* LiSr4Nb3O12 in Im-3m: DD-r²SCANH calculated energy gap 4.59 eV
* KAcCl4 in P4/mmm, neutral point defect H_i, cell size N_atoms = 24: r2SCAN meta-GGA net spin magnetization integrated over the cell 1 Bohr magnetons
* ordered Hf0.6Zr0.4C in I4/mmm, neutral point defect V_Hf (site 2 of 2), supercell size: 50 atoms, reference: pure elements: PET-MAD-S 1.6 (machine-learned potential) E_f 9.11 eV
* H3OBr in R3m, sheet, 2L: TASK (remark: doubtful: the result may have an error that comes from the set-up or the analysis) calculated energy gap 6.67 eV
* ScTiAl6 in P4/mmm, neutral point defect Sc_Al (next to 8 Al and 4 Ti), cell size N_atoms = 32: HSE12s density of states within about 0.4 eV of the Fermi energy 0.337 states/eV per atom
* chalcopyrite copper thiogallate, point defect Se_Ga, 10% Se-doped: SOGGA calculated largest energy gap near the Fermi level 0.764 eV, calculated gap between the highest occupied and lowest unoccupied levels 0.093 eV; vs measured: undoped CuGaS2 (chalcopyrite, I-42d): band gap 2.43 eV
* Sb2SSeI2 in Pm, sheet, 3L: rVV10 mean NN distance 2.849 Å, thickness between the outermost atoms 17.70 Å, average spacing between neighboring layers 6.814 Å
* Ta10Ga6C in P-31m, neutral point defect V_Ta (site 2 of 3), cell size N_atoms = 34: DFT (PBEsol) density of states within about 0.4 eV of the Fermi energy 0.481 states/eV per atom